Formula & Symmetry & Case & experimental value & Theory & Remark & Result \\
\hline
α-Fe2O3(01-12) slab & R-3c & terminated by O over Fe, from the bulk band edges & Fe2O3 (hematite (alpha, corundum type), R-3c): ionisation energy = 6.6 eV (film, photoelectron spectroscopy) & r2SCAN+U & - & ionization energy 6.29 eV \\
zinc-blende GaAs & F-43m & defect pair of an arsenic monovacancy and magnesium on the gallium site & - & HSE06 & - & transition level (2+/0) above Ev 0.17 eV; transition level (2+/0) below Ec 1.18 eV; acceptor level (0/1-) above Ev 1.04 eV; acceptor level (0/1-) below Ec 0.31 eV; double acceptor level (1-/2-) above Ev 1.06 eV; double acceptor level (1-/2-) below Ec 0.29 eV \\
La3CuSnS7(11-20) slab & P63 & terminated by La over La and 2 S & - & r²SCAN & - & surface energy σ 0.90 J/m² \\
FeNb4S8(10-11) slab & P63/mmc & terminated by half a layer of S over half a layer of Fe, half a layer of S, 2 S and 4 Nb & - & r²SCAN & - & γ_avg 1.07 J/m²; mean direction-averaged surface stress (tensile positive) 0.7 N/m \\
HfO2 & Pca21 & Sr on Hf's site next to Zr on Hf's site & - & HSE06 & - & transition level (0/2-) above Ev 1.20 eV; transition level (0/2-) below Ec 4.89 eV \\
CuPt-ordered Ga2AsP(01-18) slab & R3m & terminated by Ga2AsP over Ga2AsP, from the bulk band edges & - & HSE06 & - & ionization energy 5.40 eV \\
SiC & - & Co migration by the interstitial mechanism, 3C, charge 0, unpaired electrons: 1 & - & RPA+ on r2SCAN's orbitals & this method missed its lab check & migration energy barrier for 3D percolation 2.65 eV \\
RhPdZnAl & P4mm & neutral Zn vacancy, Zn-rich & - & r²SCAN & - & formation energy E_f 1.44 eV \\
Y3NiZn3Ge2(10-10) slab & P-62m & terminated by Y over Ge & - & r²SCAN & - & surface energy σ 1.38 J/m² \\
L10 FePt & P4/mmm & dilute V solute & - & r²SCAN & it replaces Fe & E_sol at the solubility limit -0.04 eV; volume change ΔV 0.8 Å³ per solute atom; magnetic moment m of the solute -1.8 Bohr magnetons \\
monoclinic ZrO2 & - & defect pair of scandium on the zirconium site and lanthanum on the zirconium site & - & HSE06 & shallow levels aren't counted & lowest stable charge state -2 e \\
Ti2AlN & P63/mmc & dilute Bi solute & - & r²SCAN & it replaces Al & E_sol at the solubility limit 0.30 eV; volume change ΔV 5.3 Å³ per solute atom \\
Bi3Te4(01-12) slab & R-3m & terminated by Te over Te and Bi & - & r2SCAN+rVV10 & - & shift of the outer Te atoms toward the vacuum, relative to the slab midplane -0.06 Å \\
NaP15 & P-1 & - & - & r2SCAN+rVV10 & - & layer thickness d (between outermost atomic centres) 9.85 Å; bulk interlayer spacing 11.31 Å; minimum interatomic separation between neighbouring layers 3.30 Å \\
MgSO4·H2O & C2/c & oxygen self-interstitial & - & r2SCAN with HSE06 band edges & - & no. of unpaired e⁻ (charge +2) 2; no. of unpaired e⁻ (charge +1) 1; no. of unpaired e⁻ (charge 0) 0.00; no. of unpaired e⁻ (charge -1) 1; no. of unpaired e⁻ (charge -2) 0.00 \\
Zn2GeSiAs4(001) slab & I-4 & terminated by half a layer of As over ZnGe, from the bulk band edges & - & r²SCAN & - & CBM depth below vacuum 4.20 eV \\
MgCd2Te3(101) slab & Cc & terminated by MgCd2Te3 over MgCd2Te3 & - & r2SCAN+rVV10 & - & γ_avg 0.41 J/m²; mean direction-averaged surface stress (tensile positive) 0.2 N/m \\
Fe4Ir(110) slab & I4/m & terminated by Fe over Fe and Ir & - & r²SCAN & - & surface energy σ 2.59 J/m² \\
Ba4YSbO8 & Cmmm & (111) surface, ending in O over 2 Ba, from the bulk band edges & - & r²SCAN & - & ionization energy 3.83 eV \\
Dy2AlGe2 & P4/mbm & vacancy-mediated dysprosium self-diffusion, path: the easiest & - & r2SCAN on a learned potential's paths & - & migration energy barrier 2.37 eV \\
Zr2Ga3 & Fdd2 & dilute Sn solute & - & r²SCAN & it replaces Ga; with a chemical potential of -0.53 eV for the replaced atom & dissolution energy from the elemental solute 0.01 eV \\
SrAl4O7 & C2/c & oxygen self-interstitial & - & r2SCAN with HSE06 band edges & further charges may be stable & acceptor level (0/1-) above Ev 2.26 eV; acceptor level (0/1-) below Ec 3.29 eV; double acceptor level (1-/2-) above Ev 2.75 eV; double acceptor level (1-/2-) below Ec 2.79 eV \\
Ba2CaWN4(001) slab & Fddd & terminated by Ba over Ca, from the bulk band edges & - & HSE06 & - & CBM depth below vacuum -0.33 eV \\
UCr5P3(100) slab & P21/m & terminated by Cr over P and Cr & - & r²SCAN & - & surface energy σ 1.55 J/m² \\
Ta6MoIr(101) slab & I4/mmm & terminated by half a layer of Ir over Ta & - & r²SCAN & - & shift of the outer Ir atoms toward the vacuum, relative to the slab midplane -0.33 Å \\
CuAlP2Se6 & R3 & arsenic on the selenium site, Wyckoff site 9b, x = 0.03, y = 0.65, z = 0.98, growth conditions minimizing the defect formation energy & - & r2SCAN+rVV10 with HSE06 band edges & - & formation energy at the VBM for charge state +1 0.60 eV; formation energy at the VBM for charge state 0 1.11 eV; formation energy at the VBM for charge state -1 2.30 eV \\
Sr2SnSbAs(100) slab & P21/m & terminated by SnSb over Sr, from the bulk band edges & - & r2SCAN+rVV10 & - & CBM depth below vacuum 3.47 eV \\
Sr2Ag(AsO4)2(001) slab & C2/m & terminated by O over O and Sr & - & r²SCAN & - & direction-averaged surface stress (tensile positive) 0.6 N/m \\
BaMg(CO3)2 & R-3c & antisite barium on the magnesium sublattice & - & r2SCAN with HSE06 band edges & further charges may be stable & ZPL (e⁻ capture at q = +1) 5.11 eV; lattice relaxation energy for electron capture by the +1 charge state 1.24 eV; mean phonon energy of the q → q − 1 electron-capture transition with q = +1 74 meV; classical nonradiative multiphonon (NMP) barrier for electron capture in charge state +1 3.00 eV; PL band maximum ħω_max for radiative capture of a CBM electron in charge state +1 3.86 eV; emission linewidth at 300 K for electron capture by the +1 charge state 0.76 eV \\
Tl6TeO6(01-12) slab & R-3 & terminated by TlO over Tl, from the bulk band edges & - & r²SCAN & - & CBM depth below vacuum 2.71 eV \\
diamond cubic Si & Fd-3m & defect pair of the vacancy and aluminum at a substitutional site & - & HSE06 & shallow levels aren't counted & highest stable charge state 1 e; lowest stable charge state -2 e \\
AgCuCdSiSe4 & I-4 & promethium on the cadmium site & - & HSE06 & 4f levels left out & donor level (1+/0) above Ev 1.36 eV; donor level (1+/0) below Ec 0.01 eV \\